Computed values

optB86b-vdW predicts that CeNi₂Al₃ (space group P6/mmm) has a cell volume per atom of 16 A^3/atom.
vdW-DF-cx predicts that Co2VGa (space group Fm-3m) has an E_f of -0.3 eV atom⁻¹. Experiment gives it a formation enthalpy of -113 kJ/mol (at 298 K, by direct synthesis calorimetry).
HSEsol gives Ba₂BiFeS₅ (space group Pnma) (remark: in its own antiferromagnetic order) a magnetization M of 0.0 Bohr magnetons per atom.
r2SCAN gives pseudo-hollandite TlCr₅Se₈ a cohesive energy of 3.66 eV atom⁻¹.
r2SCAN+rVV10 gives wurtzite CdSe a cell volume per atom of 28 A^3/atom. Experiment gives it a volume of 28.05 Å³/atom (diffraction).
BLYP gives 2H-MoSe2 (space group P63/mmc) (remark: it relaxed far from the starting structure) an optical dielectric constant of 7.39. Experiment gives MoSe2 (P63/mmc) an electronic permittivity of 17.1 (2H, in the basal plane, infrared reflectivity).
r2SCAN+rVV10 with independent particles and G0W0's gap, at long wavelengths gives ZnTe (r2SCAN+rVV10 optimized structure) a refractive index n of 2.66 and an optical anisotropy Δn of 0.000. As measured, it has a refractive index of 2.7 (zincblende, 300 K).
rev-vdW-DF2 predicts that bcc Cr has a cell volume per atom of 11 A^3/atom. When it is measured, the volume is 11.99 Å³/atom (diffraction).
BLYP gives Ba₂TiGe₂O₈ (space group Cmm2) a calculated bandgap of 3.7 eV.
r2SCAN0 gives Sb2O3 (space group Fd-3m) an a-axis length of 11.283 angstrom. In the lab, Sb2O3 (Fd-3m) shows a = 11.152 Å (senarmontite, cubic, 299 K).
HSE06 predicts that CsSbS₂ (space group P2₁/c) has a cell volume per atom of 35 A^3/atom. In the lab, it shows a volume of 32.64 Å³/atom (diffraction).
vdW-DF2 predicts that EuF₂ (space group Fm3̄m) has a compression modulus of 67 GPa. When it is measured, the bulk modulus is 64.4 GPa (fluorite, 300 K, adiabatic, ultrasonic pulse).